We ran GGA-PBE on Zn2Ho (Imma, no. 74) and found that its volume is 20 Å³/atom. Experimentally, Zn2Ho (Imma) has a volume of 19.98 Å³/atom (diffraction).
When CrPdTlF6 (F-43m, no. 216) is calculated with r2SCAN+U, the density is 5.74 g/cm³ and the energy above competing phases is 46 meV/atom.
When Mg5Pr3Te8 (P3m1, no. 156) is calculated with r²SCAN (remark: 4f moments left out), the net moment is 0.0 μB/atom.
We ran GGA-PBE on NiS2 (C2/m, no. 12) and found that its density is 2.79 g/cm³ and its cohesive energy is 3.86 eV/atom. Measurements on NiS2 (vaesite, Pa-3) find a density of 4.435 g/cm³ (298 K, X-ray cell volume).
When Li2AuSn2 (I41/amd) is calculated with r²SCAN, the volume is 21 Å³/atom.
When Li5Na3F8 (F222, no. 22) is calculated with r²SCAN, the energy of formation is -3.0 eV/atom.
We ran r²SCAN on SnZn2AuY2 (P3m1, no. 156) and found that its net moment is 0.0 μB/atom.
We ran r²SCAN on BiIn5AuAg2 (P3m1, no. 156) and found that its shear modulus is 13 GPa and its Young's modulus is 37 GPa.
When Au2AgCa3P3 (P63/mmc, no. 194) is calculated with r²SCAN, the calculated band gap is 0.0 eV.
We ran HSE on Nb3Ba2RbO10 (P1, no. 1) and found that its net moment is 0.0 μB/atom.
When GdClF (R3m) is calculated with r2SCAN+rVV10, the energy of formation is -3.0 eV/atom.
We ran r2SCAN+rVV10 on BiSc3O4Cl4 (Cmm2) and found that its density is 3.89 g/cm³, its energy above competing phases is 99 meV/atom and its cohesive energy is 5.44 eV/atom.
We ran r2SCAN+rVV10 on LiZrPdAl (F-43m) and found that its density is 6.08 g/cm³, its energy above competing phases is -62 meV/atom and its cohesive energy is 4.61 eV/atom.
We ran r2SCANh on Al2Mg7O10 (P-1, no. 2) and found that its energy of formation is -3.0 eV/atom.
We ran r²SCAN on matlockite-type SrClF (P4/nmm, no. 129) and found that its energy of formation is -3.6 eV/atom.
We ran r²SCAN on VNaCs2F6 (R-3m, no. 166) and found that its energy of formation is -3.2 eV/atom.